wurtzite magnesium selenide, -2% biaxial strain in the (0001) plane / PBE / computed minimum direct band gap 2.753 eV [measured: unstrained MgSe (zincblende, F-43m): band gap = 4.0 eV]
anatase titania (No. 141), at 2.5 GPa / r2SCAN / computed minimum direct band gap 2.918 eV [measured: TiO2 (anatase, I41/amd) at ambient pressure: smallest direct gap = 3.98 eV (experiment quoted from earlier work)]